{"compound": "ZrTaAlC", "space_group": "P3m1", "method": "MACE-MPA-0 (machine-learned potential)", "S-wave velocity of the polycrystalline material [km/s]": 3.324, "θ_D from the mean sound velocity [K]": 439.1}
{"compound": "ordered GaP0.25As0.75", "space_group": "Pmm2", "method": "r2SCAN", "S-wave velocity of the polycrystalline material [km/s]": 3.180, "θ_D from the mean sound velocity [K]": 373.6}
{"compound": "Ba3PbO", "space_group": "Pm-3m", "system": "on the lattice of Sr3PbO", "method": "r2SCAN", "S-wave velocity of the polycrystalline material [km/s]": 2.264, "θ_D from the mean sound velocity [K]": 248.5}
{"compound": "ReMoO6", "space_group": "P4/nmm", "method": "PBE", "S-wave velocity of the polycrystalline material [km/s]": 4.007, "θ_D from the mean sound velocity [K]": 553.6}
{"compound": "ordered Sn0.5Si0.25Ge0.25O2", "space_group": "Pmmm", "method": "MACE-MPA-0 (machine-learned potential)", "S-wave velocity of the polycrystalline material [km/s]": 4.031, "θ_D from the mean sound velocity [K]": 606.1}
{"compound": "NbN", "space_group": "Fm-3m", "method": "r2SCAN", "S-wave velocity of the polycrystalline material [km/s]": 3.933, "θ_D from the mean sound velocity [K]": 595.0, "expt.": "Debye temperature = 363 K (calorimetric, heat capacity); NbN (hexagonal epsilon-NbN, P63/mmc): transverse speed of sound = 4.91 km/s (ceramic, 300 K, ultrasonic interferometry)"}
{"compound": "GaAl2As3", "space_group": "Cm", "system": "Cm order with 39% unlike pairs", "method": "PBEsol", "S-wave velocity of the polycrystalline material [km/s]": 3.089, "θ_D from the mean sound velocity [K]": 359.7}
{"compound": "BAl3P2As2", "space_group": "P3m1", "method": "PBEsol", "S-wave velocity of the polycrystalline material [km/s]": 3.820, "θ_D from the mean sound velocity [K]": 471.2}